{"formula": "tetragonal GaBN2", "sg": "P-4m2", "xc": "PET-OMAD-S (machine-learned potential)", "ΔEf [eV/atom]": -0.7}
{"formula": "cubic perovskite CdCsF3", "sg": "Pm-3m", "case": "+2% (111) biaxial strain", "xc": "r²SCAN", "remark": "doubtful", "harmonic mean of the directional hole effective masses [m0]": 1.114}
{"formula": "monoclinic WTiN", "sg": "Cm", "xc": "RPBE", "remark": "doubtful: it includes the strain energy of another functional's geometry", "ΔEf [eV/atom]": -0.7}
{"formula": "Sr2SbH", "sg": "P4/mmm", "xc": "RPBE", "theoretical energy band gap [eV]": 0.0}
{"formula": "Ga7P4As2Sb", "sg": "Cm", "xc": "GGA-PBEsol", "theoretical energy band gap [eV]": 0.7}
{"formula": "RuNbCN", "sg": "P-6m2", "xc": "LDA", "density of states N(E) averaged over approximately EF ± 0.2 eV [states/eV per atom]": 0.739, "mean Fermi velocity ⟨vF⟩ [10⁵ m/s]": 3.872}
{"formula": "orthorhombic TiGeSi", "sg": "F222", "case": "ε_[100] = -3%, uniaxial", "xc": "GGA-PBEsol", "longest Si–neighbour distance in the first coordination sphere [angstrom]": 2.805, "mean lateral strain ε_lat [%]": 0.545}
{"formula": "tetragonal Ni", "sg": "I4/mmm", "case": "at p = 2 GPa", "xc": "LDA", "volume per atom [Å³ per atom]": 10, "expt.": "Ni (Fm-3m) at ambient pressure: volume = 10.94 Å³/atom (diffraction)"}
{"formula": "cubic MoNiSr2O6", "case": "+1% (001) biaxial strain", "xc": "GGA-PBEsol", "largest local magnetic moment (spin contribution) [Bohr magnetons]": 1.556, "strain energy per atom [meV/atom]": 1.814, "mean in-plane stress (negative in compression) [GPa]": 2.638, "expt.": "unstrained MoNiSr2O6 (I4/m): ordered moment = 1.92 μB (for Ni, 2 K, neutron powder diffraction)"}
{"formula": "Y3AlN4", "sg": "R-3m", "case": "on the lattice of Y3ScN4", "xc": "GGA-PBE", "remark": "without LO-TO splitting", "ω_max(Γ) [1/cm]": 569}
{"formula": "orthorhombic CoMnF4", "sg": "Cmmm", "xc": "GGA-PBEsol", "ρ_calc [g cm⁻³]": 4.365, "average distance from each atom to its closest neighbor [angstrom]": 2.029, "unit cell dimension a [angstrom]": 6.707, "lattice parameter b [angstrom]": 6.707, "c lattice constant [angstrom]": 3.211, "average distance from the Co site to its 6 nearest neighbors [angstrom]": 2.038}
{"formula": "tetragonal FeTl2CsF5", "sg": "P4/mbm", "xc": "PBE+U", "ΔEf [eV/atom]": -2.4}
{"formula": "orthorhombic B3P2As", "sg": "Imm2", "xc": "GFN1-xTB (tight binding)", "harmonic mean of the directional hole effective masses [m0]": 0.224, "Hill shear modulus [GPa]": 132.7, "Hill-averaged Young's modulus [GPa]": 311.3, "ν (Hill average)": 0.173, "HV (empirical estimate) [GPa]": 20.04}
{"formula": "cubic K2SeBr6", "sg": "Fm-3m", "case": "ε_[110] = -0.5%, uniaxial", "xc": "r²SCAN", "ρ_calc [g cm⁻³]": 3.671, "average distance from each atom to its closest neighbor [angstrom]": 2.825, "shortest center-to-vertex distance in the K coordination polyhedron [angstrom]": 3.691, "longest K–neighbour distance in the first coordination sphere [angstrom]": 3.711, "mean lateral strain ε_lat [%]": 0.133}
{"formula": "Ti5Ga4", "sg": "P63/mcm", "case": "-2.4% biaxial strain in the (0001) plane", "xc": "PET-MAD-S 1.6 (machine-learned potential)", "strain energy per atom [meV/atom]": 16.40, "mean in-plane stress (negative in compression) [GPa]": -7.110}
{"formula": "zinc-blende AlP", "case": "+1.6% (110) biaxial strain", "xc": "GGA-PBE", "εs": 11, "expt.": "unstrained AlP (zincblende, F-43m): static permittivity = 9.8 (298 K)"}